Within PBEsol, orthorhombic Cu2HgSiS2Se2 [#42] is found to have a bulk modulus B_0 of 75 GPa.

Within SevenNet-0 (machine-learned potential), hexagonal Ba2Cu6P3 [#189] is found to have a bulk modulus B_0 of 39 GPa.

monoclinic BaSrCaLaTe4 [#10] was studied in HSE12s, where its bulk modulus B_0 equals 40 GPa.

Within SevenNet-l3i5 (machine-learned potential), cubic ScMnRh2 [#225] is found to have a bulk modulus B_0 of 147 GPa.

Within PBEsol, tetragonal Sr4MnRe3Si4 [#121] (remark: not the ground state) is found to have a bulk modulus B_0 of 33 GPa.

Measurements on MgTiO3 (R-3) find a bulk modulus of 161 GPa (single crystal, high-pressure single-crystal X-ray diffraction). LiNbO3-type MgTiO3 [R3c] was studied in SevenNet-0 (machine-learned potential), where its bulk modulus B_0 equals 151 GPa.

Within r²SCAN, hexagonal HfNbCS [#187] is found to have a bulk modulus B_0 of 194 GPa.

Within SevenNet-l3i5 (machine-learned potential), Zr3Ni2Si4 [C2/m] is found to have a bulk modulus B_0 of 159 GPa.

Within EAM (force field), monoclinic Pt8AgAu [#10] is found to have a bulk modulus B_0 of 224 GPa.

Within PBEsol, Y2FeCo3 [P63/mmc] is found to have a bulk modulus B_0 of 119 GPa.

Within PET-MAD-S 1.6 (machine-learned potential), triclinic Mg6InBi5 [#2] is found to have a bulk modulus B_0 of 39 GPa.

Within PBEsol, orthorhombic SnGeCSi5 [#16] is found to have a bulk modulus B_0 of 94 GPa.